Within SevenNet-l3i5 (machine-learned potential), NiFe7N2 (space group P4/mmm) is found to have an average volume per atom of 10.2 Å^3/atom.

SnCuAg2 (space group Pmm2) was studied in DFT (PBEsol), where its average volume per atom equals 16.8 Å^3/atom.

Within SevenNet-l3i5 (machine-learned potential), NbVO4 (space group P-4m2) (pressurized to 6 GPa) is found to have an average volume per atom of 10.1 Å^3/atom.

Within PBE+D3(BJ), AgF2 (space group Fm-3m) is found to have an average volume per atom of 13.2 Å^3/atom. Measurements on AgF2 (Pbca) find a volume of 13.59 Å³/atom (diffraction).

AgCsF3 (space group I4/mcm) was studied in r2SCAN meta-GGA, where its average volume per atom equals 17.5 Å^3/atom. When it is measured, the volume is 17.94 Å³/atom (diffraction).

Within DFT (PBE), bcc Na is found to have an average volume per atom of 36.6 Å^3/atom. When it is measured, the volume is 39.49 Å³/atom (293 K, diffraction).

MnMgSe2 (space group P-4m2) (pressurized to 0.5 GPa) was studied in r2SCAN meta-GGA, where its average volume per atom equals 25.4 Å^3/atom.

Within DFT (PBEsol), anatase HfO2 (space group I41/amd) (+0.5% equibiaxial strain in (001)) is found to have an average volume per atom of 13.8 Å^3/atom. As measured, unstrained HfO2 (P21/c) has a volume of 11.53 Å³/atom (diffraction).

AlGaO3 (space group R3c) was studied in SevenNet-0 (machine-learned potential), where its average volume per atom equals 9.4 Å^3/atom.

Within DFT (PBE), AlSb (space group P63/mmc) is found to have an average volume per atom of 24.2 Å^3/atom. Measurements on AlSb (F-43m) find a volume of 28.86 Å³/atom (diffraction).

Ni3Co3Li2C2 (space group P-4m2) was studied in DFT (PBEsol), where its average volume per atom equals 10.0 Å^3/atom.

Within PBE+D3(BJ), ZrSe2 (space group P-3m1) is found to have an average volume per atom of 24.3 Å^3/atom.

Ti3B2Si (space group P63/mmc) was studied in DFT (PBE), where its average volume per atom equals 13.2 Å^3/atom.

TaScMg2O6 (space group P4/mmm) was studied in DFT (PBEsol), where its average volume per atom equals 12.4 Å^3/atom.

GeSi9 (space group R3m) (+2% uniaxial strain along [1-100]) was studied in DFT (PBE), where its average volume per atom equals 21.0 Å^3/atom.

Within DFT (PBEsol), SrCaHfIrO6 (space group I-4) is found to have an average volume per atom of 12.4 Å^3/atom.

Within DFT (PBEsol), LaAgNCl (space group R3m) (+3% equibiaxial strain in (0001)) is found to have an average volume per atom of 20.3 Å^3/atom.

Within PET-OMAD-S+D3(BJ) (machine-learned potential), Hg4GeS6 (space group Cc) (-1.5% equibiaxial strain in (001)) is found to have an average volume per atom of 21.9 Å^3/atom.

Within DFT (PBE), SiGe (space group P3m1) is found to have an average volume per atom of 22.1 Å^3/atom.

Within Stillinger-Weber (force field), Hg2Cd2SeTe3 (space group Cm) is found to have an average volume per atom of 32.2 Å^3/atom.

Within PBE+D3(BJ), AlGa2B3P6 (space group Amm2) is found to have an average volume per atom of 19.8 Å^3/atom.

Within r2SCAN meta-GGA, Pd is found to have an average volume per atom of 15.0 Å^3/atom. In the lab, it shows a volume of 14.75 Å³/atom (diffraction).

CoNiSi4 (space group R-3m) (+1% biaxial strain in the (0001) plane) was studied in CHGNet 0.3.0 (machine-learned potential), where its average volume per atom equals 13.1 Å^3/atom.

Within Stillinger-Weber (force field), Cd4Hg4S7Se (space group Pm) (+1% biaxial strain in the (001) plane) is found to have an average volume per atom of 25.6 Å^3/atom.